DFT results

* layered hexagonal AlN (P63/mmc), (11-20) surface, 5.0 Å film: LDA E_vac − E_CBM 3.27 eV [experimental value: AlN (phase not stated): electron affinity = 1.9 eV (clean surface, approximate)]
* monoclinic HfO2 (P21/c), (001) surface, 10.5 Å film: PBE E_vac − E_CBM 2.89 eV [experimental value: HfO2 (phase not stated): electron affinity = 2.7 eV]
* α-PbO (P4/nmm), sheet, 1 layer: r²SCAN+rVV10 E_vac − E_CBM 1.78 eV
* (10-10)-oriented MgZnSe2 surface (#186), 3.6 Å thick: PBE+D3(BJ) E_vac − E_CBM 3.25 eV
* (100)-oriented CdHg4Te5 surface (#119), 9.4 Å thick: PBEsol+D3 E_vac − E_CBM 4.06 eV
* (010)-oriented marcasite-type OsP2 surface, 17.7 Å thick: AM05 E_vac − E_CBM 4.72 eV
* AlSb (F-43m), (110) surface, 4.4 Å film: PBE+D3(BJ) E_vac − E_CBM 3.51 eV [experimental value: electron affinity = 3.6 eV (single crystal, (110) face, 300 K)]
* (0001)-oriented hexagonal LaCl3 surface, 6.6 Å thick: PW91 E_vac − E_CBM 3.37 eV
* SnS2 (Fd-3m), (001) surface, 5.2 Å film: revTPSS E_vac − E_CBM 4.42 eV [experimental value: SnS2 (2H polytype, hexagonal layered, P-3m1): electron affinity = 4.16 eV (single crystal, (001) face, 300 K, IPES and XPS secondary electron cut-off)]
* (11-20)-oriented In4AlP3As2 surface (#160), 8.4 Å thick: PBE E_vac − E_CBM 4.00 eV
* (110)-oriented ZnTe surface, 8.6 Å thick: LDA+U E_vac − E_CBM 3.59 eV [experimental value: ZnTe (F-43m): electron affinity = 3.5 eV (approximate value)]
* ZrO2, (100) film, about 8 Å thick: PBE0@PBE E_vac − E_CBM 2.70 eV
* (001)-oriented NaBiO2 surface (#15), 4.8 Å thick: PBEsol E_vac − E_CBM 2.49 eV
* stishovite (SiO2) (P42/mnm), (110) surface, 14.8 Å film: PBEsol E_vac − E_CBM 4.01 eV [experimental value: SiO2 (amorphous): electron affinity = 0.9 eV (298 K)]
* (010)-oriented CdZn2Se3 surface (#44), 18.7 Å thick: PBE E_vac − E_CBM 4.50 eV
* (010)-oriented In4P2AsSb surface (#8), 4.4 Å thick: r2SCAN E_vac − E_CBM 3.55 eV
* (10-10)-oriented 2H-GeC surface, film thickness: 14.0 Å, termination: H: revTPSS E_vac − E_CBM 1.95 eV
* (11-20)-oriented CsLuS2 surface (#166), 7.9 Å thick: r²SCAN+rVV10 E_vac − E_CBM 1.59 eV
* (10-10)-oriented wurtzite SiC surface, film thickness: 10.7 Å, termination: H: HSE06 E_vac − E_CBM 1.87 eV
* K2TiF6 (P-3m1), (10-10) surface, 9.9 Å film: r²SCAN+D3(BJ)-ATM E_vac − E_CBM 2.39 eV
* (110)-oriented HfSnS4 surface (#74), 10.3 Å thick: HSE06@PBE E_vac − E_CBM 4.85 eV
* (100)-oriented ScIn2N3 surface (#36), 5.3 Å thick: LDA E_vac − E_CBM 4.72 eV
* (0001)-oriented rhombohedral In2O3 surface, 9.8 Å thick: PBEsol E_vac − E_CBM 5.14 eV [experimental value: In2O3 (Ia-3): electron affinity = 4.5 eV]
* (110)-oriented InP surface, 4.2 Å thick: LDA E_vac − E_CBM 3.92 eV [experimental value: electron affinity = 4.4 eV ((110) face, derived from the photoelectric threshold)]
* (100)-oriented InGaP2 surface (#31), 6.0 Å thick: PBE E_vac − E_CBM 4.37 eV
* Zn2PI (#160), two-dimensional crystal, N = 3 layers: PBE+D3 (remark: doubtful) E_vac − E_CBM 3.48 eV
* (110)-oriented GaP surface, 9.7 Å thick: WC E_vac − E_CBM 4.44 eV [experimental value: electron affinity = 3.74 eV ((110) face, photoemission ionisation energy less the band gap)]
* (110)-oriented Pb3S2Se surface (#139), 6.0 Å thick: PBEsol E_vac − E_CBM 3.01 eV
* hafnon (HfSiO4), (110) surface, 4.6 Å thick: PW91 E_vac − E_CBM 3.85 eV
* (10-10)-oriented PbS surface (#186), 10.7 Å thick: PBE E_vac − E_CBM 4.15 eV [experimental value: PbS (Fm-3m): electron affinity = 4.6 eV (300 K)]
* (010)-oriented GeSi2N4 surface (#11), 4.4 Å thick: HSE06@PBE E_vac − E_CBM 4.86 eV
* In3GaSe4 (#8), two-dimensional crystal, 1 monolayer: HSE06@PBE (remark: doubtful) E_vac − E_CBM 4.03 eV